DFT results

Al3Mg2Rh [R-3m], under 10 GPa by HSEsol -> DOS within ~0.2 eV of E_F 0.253 states/eV per atom
cubic antiperovskite Sr3SiO [Pm-3m] by MACE-MPA-0 (machine-learned potential) (remark: without LO-TO splitting) -> maximum zone-center phonon frequency (no LO-TO splitting) 250 cm^-1
CuPdSn4 [P4/mmm] by PET-OMAD-S (machine-learned potential) -> G_H 16.03 GPa, VRH Young's modulus 45.02 GPa, elastic stiffness constant C11 97.91 GPa, elastic stiffness constant C12 77.62 GPa, elastic stiffness constant C13 60.28 GPa, elastic stiffness constant C33 116.3 GPa
ordered Sn0.5Ge2Si0.5N4 [Pm] by mBJ -> calculated lowest direct band-gap energy E_dir 3.233 eV
C2H3AuClN [P21/m], under 0.5 GPa by r2SCAN+D3(BJ) -> unit-cell edge length a 3.851 Å, cell length b 6.076 Å, unit-cell parameter c 9.053 Å, crystallographic density D_x 4.292 g/cc, nearest-neighbor distance averaged over all atoms 1.358 Å
C18H8N4O2 [C2/m], under 1 GPa by HSE06+D3 -> average volume per atom 9.3 Å³/atom [measured: C18H8N4O2 (C2/m) at ambient pressure: volume = 10.04 Å³/atom (296 K, diffraction)]
F2OTh [Pmmn] by r2SCAN -> average volume per atom 12.6 Å³/atom
ordered MgZnZr0.5Ti0.5Ir [P-4m2] by SOGGA -> DOS within ~0.2 eV of E_F 0.707 states/eV per atom
NbFeIrNi [Pmmm], -1.5% biaxial strain in the (001) plane by PBEsol -> longest Ni–neighbour distance in the first coordination sphere 2.652 Å, ε_⊥ (normal to the (001) plane) 1.423 %
Ba2CdSb2 [Cmc21] by SevenNet-l3i5 (machine-learned potential) -> average volume per atom 39.8 Å³/atom
NiPt [Amm2], under uniaxial strain of +1% in the [001] direction, other dimensions fixed by MS2 -> net spin moment 0.66 Bohr magnetons per atom [measured: unstrained NiPt (disordered, Fm-3m): saturation moment per atom = 0.25 μB (disordered, vibrating sample magnetometer)]
GaRh6Zr [P4/mmm] by PBEsol -> DOS within ~0.2 eV of E_F 0.806 states/eV per atom
Co5P2Y2 [P4/mmm] by PBEsol -> elastic stiffness constant C33 218.2 GPa, elastic stiffness constant C44 96.06 GPa, max. atomic spin moment m_s 0.471 μ_B, Poisson's ratio (Voigt–Reuss–Hill average) 0.251, isotropic aggregate V_P 5.963 km/s, speed of sound (shear waves, polycrystal) 3.437 km/s
C2In2TaTi3 [P3m1] by LDA -> DOS within ~0.2 eV of E_F 0.372 states/eV per atom
Cu4NiPt [Pm] by r2SCAN -> average volume per atom 12.0 Å³/atom
CTaTi2 [P63/mmc] by rev-vdW-DF2 -> calculated bandgap energy 0.00 eV
CoScZnZr [P4mm] by MACE-MPA-0 (machine-learned potential) -> E_f -0.31 eV atom⁻¹
Co2CuHf3 [P-3m1] by r2SCAN -> net spin moment 0.22 Bohr magnetons per atom
ordered Zn0.4Mg0.6S0.8Se0.2 [R3m] by WC -> calculated lowest direct band-gap energy E_dir 2.082 eV
Co2NbSb [Fm-3m] by LDA -> DOS within ~0.2 eV of E_F 1.313 states/eV per atom, Fermi-surface average of v_F 2.111 10⁵ m/s, max. atomic spin moment m_s 0.000 μ_B
MgNiGaO4 [Imma], +1% biaxial strain in the (100) plane, other dimensions held by MACE-MPA-0 (machine-learned potential) -> E_strained − E_unstrained 2.365 meV per atom, mean in-plane stress σ_∥ (positive = tensile) 3.593 GPa
C3MoNb4Ta [Cm] by PBEsol -> average volume per atom 13.5 Å³/atom
CoHf4P [P4/mcc], at the lattice parameters of Nb4CoP by r2SCAN -> nearest-neighbor distance averaged over all atoms 2.555 Å, average nearest-neighbor distance at the 15-coordinate Hf site 2.988 Å
HfPtS4 [P2/m] by vdW-DF-C09 (remark: doubtful: it includes the strain energy of another functional's geometry) -> E_f -1.14 eV atom⁻¹